Relaxed structures from a DFT study of BP (F-43m) with Se on 6.25% of the P sites (2.7×10²¹ cm⁻³); periodic array of neutral dopants, at the undoped r2SCAN lattice

They can include metastable forms, forms that only their symmetry keeps from distorting, and reference structures, such as a clean host or a free molecule. Many lattices were held, and may come from another functional.

A doped cell (B16P15Se), relaxed in r2SCAN on the undoped crystal's lattice:
{"group": "I-43m", "cell": {"a": 9.072}, "sites": [["B", "8c", 0.1325, 0.1325, 0.8675], ["B", "24g", 0.1244, 0.1244, 0.375], ["P", "6b", 0, 0, 0.5], ["P", "24g", 0.0005, 0.2516, 0.2516], ["Se", "2a", 0, 0, 0]]}
